HSE06, without spin-orbit coupling gives orthorhombic Al$_{4}$CO$_{4}$ [Cmc2$_{1}$] a calculated energy gap of the photodiode's absorbing layer of 5.18 eV.
r²SCAN predicts that rhombohedral CrFe$_{11}$Si$_{4}$ [R$\bar{3}$m] has a shear modulus G of 74 GPa and an E of 196 GPa.
r²SCAN gives a (21$\bar{1}$)-oriented monoclinic Ti$_{4}$TaOs surface [C2/m] a surface formation energy of 2.38 J/m^2.
r2SCAN+rVV10 gives BaCuSn2 [Cmcm] a color coordinate difference a* − b* of -4.0.
r²SCAN gives orthorhombic Ca$_{2}$Ni$_{2}$In [Cmmm] (remark: the magnetic order is undecided) a net magnetization of 0.04 μB/atom.
r2SCAN+U gives triclinic CuFe$_{2}$V$_{3}$O$_{12}$ [P$\bar{1}$] a heat of formation of -1.88 eV per atom.
r²SCAN gives huntite-type YGa3(BO3)4 [R32] an average volume per atom of 9.6 Å^3/atom.
r²SCAN gives hexagonal Ti$_{3}$SiN$_{2}$ [P6$_{3}$/mmc] an avg. imaginary dielectric constant from band-to-band transitions (800–2500 nm) of 57.5, a volume-normalized absorption cross-section of a small spherical particle in water, averaged over λ = 700–1350 nm of 2.72 μm² per μm³ and a volume-normalized absorption cross-section of a small spherical particle in water, averaged over λ = 400–700 nm of 19.3 μm² per μm³.
G₀W₀@r2SCAN (with r2SCAN's spin-orbit coupling added) gives cubic Mg$_{3}$ZnSe$_{4}$ [P$\bar{4}$3m] a minimum vertical band gap from one-shot GW with spin-orbit coupling of 3.92 eV and a calculated direct QP gap minus fundamental QP gap (G_0W_0, SOC included) of 0.00 eV.
r²SCAN predicts that monoclinic KBa$_{8}$Pt$_{4}$ [C2/m] has a ρ of 5.24 g cm⁻³, a formation energy with respect to competing phases of 9 meV/atom, a crystal binding energy relative to isolated atoms of 3.73 eV per atom and a DOS at E$_{F}$ of 0.56 per eV per atom.
r²SCAN predicts that Y3GaO6 [Cmc21] has a calculated Kane energy at the minimum direct band gap of 0.97 eV.
r²SCAN predicts that the (010) surface of Cu2AsS3 [Cmc21] has an electron work function of 5.73 eV.
r2SCAN+rVV10 predicts that orthorhombic MgCdS$_{2}$ [Pmn2$_{1}$] has a max. principal κ$_{L}$ (300 K, BTE, r2SCAN) of 9.76 W m-1 K-1.
Boltzmann equation in the hybrid HSE06 predicts that monoclinic NaNiO$_{2}$ has a relative weight of the Wigner coherence term in κ$_{lat}$ at room temperature (BTE with the HSE06 hybrid functional) of 1.20 % and a mean ratio of phonon linewidth to phonon frequency at room temperature from the Boltzmann equation with HSE06 force constants of 1.72 %.
r²SCAN predicts that hexagonal GdNiAl [P$\bar{6}$2m] (remark: the magnetic order is undecided) has a largest site-resolved magnetic moment of 7.11 Bohr magnetons, a saturation magnetisation μ_0M_s of 1.56 T, an absolute DOS spin polarization at E$_{F}$ of 5 % and an energy of the lowest non-ferromagnetic order relative to the ferromagnetic state of 0.0 meV per magnetic atom.
r2SCAN+U gives orthorhombic Sr$_{2}$Pb$_{2}$CuFeO$_{6}$ [Pnc2] a ρ of 7.17 g cm⁻³ and a formation energy with respect to competing phases of 5 meV/atom.
r²SCAN gives a (010)-oriented orthorhombic Y$_{2}$TiO$_{5}$ surface a surface formation energy of 1.17 J/m^2.
r2SCAN, harmonic gives orthorhombic ZrCoBe [Cmcm] a highest phonon frequency calculated with r2SCAN of 494 1/cm, a minimum r2SCAN phonon frequency at cell-doubling zone-boundary points (negative if imaginary) of 83 1/cm, a r2SCAN ratio of the top to the bottom of the first phonon gap (1 if gapless) of 1.46 and a volumetric heat capacity at 298 K in the harmonic approximation (r2SCAN) of 2.667 MJ/(m³·K).
r2SCAN+rVV10 predicts that the (01-11) surface of Ca3Au2Bi [P-3m1] has a surface formation energy of 0.74 J/m^2.
strained cells' stresses (r2SCAN) gives tetragonal Ge$_{3}$P$_{4}$ [I$\bar{4}$2m] (temperature: 600, bands: hse06, carriers: electrons, doping: 19) a longitudinal elastic constant supplied to AMSET of 118 GPa.
r²SCAN gives monoclinic ZnScGaO$_{4}$ [P2/m] a shear modulus G of 67 GPa and an E of 178 GPa.
the Boltzmann equation for a metal (on r2SCAN's electron-phonon coupling, with PBEsol's spin-orbit correction) predicts that orthorhombic ThCoC$_{2}$ [Amm2] has an electronic mean free path ℓ at room temperature from r²SCAN, with any spin–orbit coupling correction included of 2.8 nm, a phonon-limited electrical resistivity at room temperature of 78.57 μΩ·cm, a 300 K resistivity of 8-nm-wide square nanowires from r2SCAN, corrected for spin-orbit interaction where applicable of 84.5 μΩ·cm, an electron transport relaxation time τ$_{tr}$ at room temperature (Drude model, r2SCAN, incl. any SOC correction) of 6.9 fs, a ratio of worst-direction to best-direction resistivity in r2SCAN, after any SOC correction of 1.47 and a phonon-limited resistivity at room temperature along the most conductive direction (r2SCAN, with any spin-orbit correction) of 66.88 μΩ·cm.
PBEsol predicts that CuAsSe [Pmn21] has a resistivity ρ at 300 K of 31.7 μΩ·cm.
r2SCAN+U predicts that a (010)-oriented orthorhombic LiCaP surface [Pnma] has a surface formation energy of 0.90 J/m^2.
r²SCAN gives cubic LiCu$_{2}$Si [Fm$\bar{3}$m] a ρ of 5.81 g cm⁻³, a formation energy with respect to competing phases of 10 meV/atom, a crystal binding energy relative to isolated atoms of 3.72 eV per atom and a DOS at E$_{F}$ of 0.22 per eV per atom.
r2SCAN+rVV10 predicts that monoclinic Ag$_{2}$InGaTe$_{2}$Se$_{2}$ [C2] has a heat of formation of -0.40 eV per atom.
r²SCAN predicts that a (221)-oriented triclinic CaNbO$_{4}$ surface [P$\bar{1}$] has a surface formation energy of 0.75 J/m^2.
HSE06 predicts that MgO has an average volume per atom of 9.3 Å^3/atom. In the lab, MgO (Fm-3m) shows a volume of 9.34 Å³/atom (300 K, diffraction).
PBEsol gives rhombohedral La$_{4}$Ni$_{2}$InB$_{6}$ [R$\bar{3}$m] an average volume per atom of 15.4 Å^3/atom.
r2SCAN+U predicts that rhombohedral La$_{2}$MgNiO$_{6}$ [R$\bar{3}$] has a shear modulus G of 76 GPa and an E of 199 GPa.
r2SCAN+rVV10 gives trigonal Sc$_{3}$SbTe$_{2}$ [P$\bar{3}$m1] a heat of formation of -1.26 eV per atom.
r²SCAN gives orthorhombic Ir$_{2}$SnSi [Pmmn] a hyperbolic window width ΔE of 0.00 eV, a chroma C* of 3, a CIE L* of 76, an a* of 0.00, a b* of 3 and a minimum plasma energy over polarizations of 4.35 eV.